| crystal | symmetry | system | method | remark | result | experimental value |
|---|---|---|---|---|---|---|
| WSTe | P63mc | sheet, 2 layers | optB88-vdW | - | cleavage energy 0.59 J/m² | - |
| mazorite (Ba3P2O8) | - | silicon incorporated on the phosphorus sublattice (SiP), substituted fraction x = 1/8 | DD-r2SCANH | - | calculated widest gap near the Fermi level 5.613 eV; net spin moment of the cell 1 μB; largest spin moment on one atom 0.660 μB | - |
| CaYRhGa | Amm2 | - | HSE | - | density of states within about 0.2 eV of the Fermi level 0.553 states/eV per atom; mean Fermi velocity 4.638 10⁵ m/s | - |
| Bi2Se3 | R-3c | (0001) surface, 13.0 Å thick | GGA-PBEsol | - | surface energy 0.35 J/m² | - |
| CaLaGeSn | C2 | - | vdW-DF3-opt2 | - | density of states within about 0.4 eV of the Fermi level 0.616 states/eV per atom | - |
| Ge3GaSi32 | Fmm2 | - | HSE | - | calculated widest gap near the Fermi level 0.641 eV; calculated gap between filled and empty levels 0.000 eV | - |
| Sc3Se | Cmcm | (001) surface, 16.9 Å thick | HSE | doubtful: it includes the strain energy of another functional's geometry | surface energy 1.48 J/m² | - |
| NbLi3O4 | P2/c | lead incorporated on the lithium sublattice (PbLi) (site 2 of 3), substituted fraction x = 1/12 | HSE | - | substitution energy 6.18 eV | - |
| Zr4CoAg | P4/mmm | (110) surface, 9.0 Å film | HSE12s | - | calculated band gap 0.00 eV | - |
| AlIn3Sc2N6 | P2/m | lead incorporated on the indium sublattice (PbIn) (site 1 of 2), substituted fraction x = 1/6 | HSE | doubtful: it includes the strain energy of another functional's geometry | substitution energy 2.66 eV | - |
| CaB2NbO6 | R-3 | - | r2SCAN-L | - | density of states within about 0.4 eV of the Fermi level 0.694 states/eV per atom | - |
| Ag3AsS4 | I-42m | (100) surface, 8.4 Å film | r²SCAN | - | surface energy 0.38 J/m² | - |
| RuTi3 | Fm-3m | (110) surface, 4.4 Å thick | r²SCAN | - | density of states within about 0.2 eV of the Fermi level 1.099 states/eV per atom; spin polarisation near the Fermi level -8.02 %; largest spin moment on one atom 1.382 μB | - |
| Pb4Sr2I5Br7 | Pm | - | r2SCAN+rVV10 | - | mean electron effective mass 0.49 electron masses | - |
| Si5C | Cm | antimony incorporated on the silicon sublattice (SbSi) (site 3 of 10), substituted fraction x = 1/30 | HSE | doubtful: it includes the strain energy of another functional's geometry | substitution energy 1.82 eV | - |
| MoW2Ta3 | P2/m | (100) surface, 5.6 Å thick | vdW-DF3-opt2 | - | density of states within about 0.2 eV of the Fermi level 0.984 states/eV per atom | - |
| Zn6CuIr | Pmm2 | lithium incorporated on the zinc sublattice (LiZn) (site 1 of 4), substituted fraction x = 1/24 | vdW-DF-cx | - | density of states within about 0.4 eV of the Fermi level 0.299 states/eV per atom | - |
| Mg2RuGa | P63/mmc | Co substituting for Ru, 1 in 8 | HSE | - | substitution energy 1.33 eV | - |
| YPo | Fm-3m | (001) surface, 15.6 Å film | r2SCAN+rVV10 | - | density of states within about 0.2 eV of the Fermi level 0.371 states/eV per atom | - |
| Hf2Zr2N3 | C2/m | (110) surface, 9.2 Å film | HSE | - | calculated band gap 0.00 eV | - |
| Pb4S3Te | Pm | neutral tellurium-on-sulfur antisite defect (TeS) (site 1 of 3), 32-atom cell, chemical potentials of the pure elements | SCAN | doubtful: it includes the strain energy of another functional's geometry | formation energy 0.47 eV | - |
| Pt3Rh | Pm-3m | (111) surface, 4.5 Å thick | r2SCAN+SOC | - | work function 5.56 eV | - |
| K2AsOF5 | I4mm | - | r²SCAN | - | calculated band gap 4.11 eV | - |
| Cu4NiRh | P4/mmm | (110) surface, 7.3 Å thick | GGA-PBEsol | - | calculated band gap 0.00 eV | - |
| PbBi2Po4 | R-3m | sheet, 1 layer | r2SCAN+rVV10 | - | mean distance to the nearest neighbour 3.199 Å; height between the outermost atoms 11.65 Å; lattice constant a 4.510 Å | - |
| In2Cd4CuNaS8 | Amm2 | - | mBEEF | - | onset of strong absorption (10 per μm) 2.424 eV; reflectance at 589 nm 19.95 %; refractive index at 589 nm 2.577; extinction coefficient at 589 nm 0.285; refractive index at 193 nm 2.407; extinction coefficient at 193 nm 1.389 | - |
| Co7Nb2 | C2/m | (001) surface, 11.7 Å thick | GGA-PBEsol | - | net magnetic moment 0.77 μB per atom | - |
| BiSb3Te6 | P21/m | (010) surface, 8.5 Å film | rMS-RPBEl | - | calculated smallest direct gap 0.648 eV | bulk BiSb3Te6 (alloy, R-3m): band gap 0.17 eV (FTIR absorption edge) |
| Cu5Pt | P2/m | - | PET-OMAD-S (machine-learned potential) | - | volume 12.1 Å³ per atom | - |
| Rh3Cu | C2/m | neutral Cu vacancy, 32-atom cell | r²SCAN | - | mean outward shift of the defect site's first shell of neighbours -0.037 Å; largest shift of a host atom 0.042 Å | - |
| Mg2Ge3O8 | P63mc | neutral magnesium monovacancy (VMg) (6-fold site), supercell of 26 atoms | revTPSS | - | net spin moment of the cell 2 μB; largest spin moment on one atom 0.319 μB | - |
| ZnTe | P6422 | Zr substituting for Zn, 1 in 12 | vdW-DF | doubtful: the moment doesn't fit the electron count, so bands are partly filled on this k-mesh | calculated widest gap near the Fermi level 0.639 eV; calculated gap between filled and empty levels 0.000 eV | undoped ZnTe (F-43m): band gap 2.2 eV (approximate) |